DFT results

At the DFT-PBE level, double perovskite MgLa2TiO6 (+2% uniaxial strain parallel to [100]) shows a mean atomic volume of 12.6 Å^3/atom. Experiment gives unstrained MgLa2TiO6 (P21/c) a volume of 12.10 Å³/atom (diffraction).

According to DFT (LDA), Re1 S3 Te1 Zr1 [P3m1, No. 156] has a mean atomic volume of 20.1 Å^3/atom.